When NiAs-type cobalt monoarsenide is calculated with WC, the near-Fermi-level density of states (DOS, window half-width ≈ 0.2 eV) is 0.621 states/eV per atom and the Fermi velocity averaged over the Fermi surface is 4.900 10⁵ m/s. When ScMn4Al8 (space group #139) (+0.5% uniaxial strain parallel to [100]) is calculated with PBE, the theoretical energy band gap is 0.00 eV. We ran PBE on ordered Ta0.5Nb0.5Se4 (space group #89) and found that its ρ is 6.482 g/cc, its mean distance to the closest neighbouring atom is 2.598 Å, its a is 5.988 Å, its cell parameter along the c axis is 6.471 Å and its Se-site bond length averaged over the 5 nearest neighbours is 2.807 Å. When TiAu (space group #51) (at 9 gigapascals) is calculated with WC, the net magnetic moment μ is 0.20 μB per atom. We ran SevenNet-l3i5 (machine-learned potential) on ordered Sr0.5Ca0.5RuO3 (space group #121) (+3% equibiaxial strain in (001)) and found that its V/N is 12.5 A^3/atom. In experiments on Mg2SiO4 (Pnma) at ambient pressure, the volume is 10.34 Å³/atom (diffraction). When α-dimagnesium silicate (at 1.5 gigapascals) is calculated with PBEsol, the V/N is 10.2 A^3/atom. When TiSn3O8 (space group #71) (-3% uniaxial strain parallel to [100]) is calculated with PBE, the theoretical lowest direct band-gap energy E_dir is 1.875 eV. We ran PET-OMat-S (machine-learned potential) on zinc-blende Si0.5Ge0.5 (at 4 gigapascals) and found that its incompressibility is 89 GPa. In the lab, unstrained CsCl (Pm-3m) shows a band gap of 8.3 eV. When B1 caesium chloride (+2% equibiaxial strain in (001)) is calculated with GW (G0W0 from PBE), the theoretical energy band gap is 7.49 eV. Experimentally, AlN (F-43m) has a highest zone-centre phonon of 646 cm⁻¹ (film, infrared spectroscopic ellipsometry). When B1 aluminium nitride (+1.6% equibiaxial strain in (111)) is calculated with r2SCAN (remark: without LO-TO splitting), the top zone-centre optical mode is 440 cm^-1. We ran RPBE on CuCrAsI (space group #160) and found that its net magnetic moment μ is 0.75 μB per atom. When a 2D form of ordered Bi2S0.5Se2.5 is calculated with rVV10, the E_vac − E_CBM is 5.15 eV.